Q: What does optB88-vdW give for Sc6CoNi3Zn2 [I4mm]?
A: The density of states within about 0.4 eV of the Fermi level is 0.726 states/eV per atom.

Task: estimate the r²SCAN+SOC result for Cu₄Ag₂Pt [I4/mmm].
Answer: density of states within about 0.2 eV of the Fermi level 0.328 states/eV per atom

Q: What does HSE give for AgAu₄Zr [C2/m]?
A: The computed band gap is 0.00 eV.

Task: estimate the HSE result for Zn₂LaBaSi₂ [P-3m1].
Answer: bulk modulus 60 GPa

Q: What does GGA-PBEsol give for SnThRb₂S₄ [P2/m]?
A: The shear modulus (Hill average) is 22.30 GPa, the Young's modulus (Hill average) is 56.51 GPa, the Poisson's ratio (Hill average) is 0.267, the longitudinal speed of sound in a polycrystal is 3.868 km/s and the transverse speed of sound in a polycrystal is 2.181 km/s.

Q: What does r²SCAN give for ordered Si₃Mo₀.₅W₀.₅Co₂ [I4/mmm]?
A: The density of states within about 0.4 eV of the Fermi level is 0.684 states/eV per atom.

Task: estimate the r²SCAN+SOC result for CsCl-type CoSi [Pm-3m].
Answer: magnetic moment 0.45 μB/atom

Task: estimate the GGA-PBEsol result for LiSc2NbO6 [R3] (remark: without LO-TO splitting).
Answer: highest zone-center phonon 720 cm-1

Task: estimate the PET-MAD-S 1.6 (machine-learned potential) result for YLaSiSe [R3m] (remark: without LO-TO splitting).
Answer: highest zone-center phonon 267 cm-1

Task: estimate the B3LYP+SOC result for CdSr₂Sb₂ [Cmc2₁].
Answer: computed band gap 1.38 eV

Task: estimate the HSE result for NiIrZrSi₂ [I-4m2] (in the ZrCoNiSi₂ lattice).
Answer: lowest optical phonon at the zone centre (negative if imaginary) 151.6 cm⁻¹

Q: What does r²SCAN give for AlMg₂NaS₄ [I-42m] (biaxial ε∥ = -1.2%, (100) plane)?
A: The energy relative to the unstrained cell is 1.365 meV/atom and the mean in-plane stress, positive in tension is -0.814 GPa.

Task: estimate the SCAN result for Cu₂RhMo [P4/mmm] (in the TiRhCu₂ lattice).
Answer: density of states within about 0.2 eV of the Fermi level 1.031 states/eV per atom and mean Fermi velocity 3.232 10⁵ m/s

Task: estimate the AM05 result for wurtzite-derived Mg₂SbN₃ (-2.4% [001] uniaxial strain, lateral dimensions fixed).
Answer: computed smallest direct gap 1.660 eV

Q: What does r²SCAN give for Fe₄W [I4/mmm]?
A: The lattice constant a is 2.917 Å, the lattice constant c is 14.53 Å, the density is 10.94 g/cm³ and the mean distance to the nearest neighbour is 2.500 Å.

Q: What does MACE-MPA-0 (machine-learned potential) give for TiCuP₂ [P4/nmm]?
A: The volume is 13.1 Å³/atom.

Q: What does GGA-PBEsol give for diboron trisulfide [Cmc2₁] (+1% uniaxial deformation along [100]) (remark: without LO-TO splitting)?
A: The highest zone-center phonon is 710 cm-1.

Task: estimate the r²SCAN+SOC result for InAgAuPt [P4₂/mmc].
Answer: volume 17.4 Å³/atom

Task: estimate the HSE result for BeCd3Se2Te2 [Pmm2].
Answer: computed smallest direct gap 1.559 eV

Task: estimate the r²SCAN result for RhMnTiSi [F-43m] (remark: without LO-TO splitting).
Answer: highest zone-center phonon 312 cm-1

Q: What does PBEsol+DMFT give for CuTiSiP [P4/nmm]?
A: The largest lasting moment of a d shell in the paramagnet is 0.000 μB, the largest instantaneous moment of a d shell is 1.616 μB and the mass enhancement of the quasiparticles is 1.088.

Task: estimate the HSE result for Cu₂LaMg₂ [I4/mmm].
Answer: volume 21.6 Å³/atom

Q: What does GGA-PBEsol give for ordered Sn₀.₅Si₀.₅O₂ [I-4] (biaxial ε∥ = +1.5%, (001) plane)?
A: The energy relative to the unstrained cell is 0.348 meV/atom and the mean in-plane stress, positive in tension is 0.392 GPa.

Q: What does SevenNet-l3i5+D3(BJ) (machine-learned potential) give for rhombohedral bismuth(III) telluride (-3% uniaxial deformation along [11-20]) (remark: without LO-TO splitting)?
A: The highest zone-center phonon is 141 cm-1.
Experimentally, unstrained Bi2Te3 (tetradymite, R-3m) has a highest zone-centre phonon of 134 cm⁻¹ (Raman spectroscopy).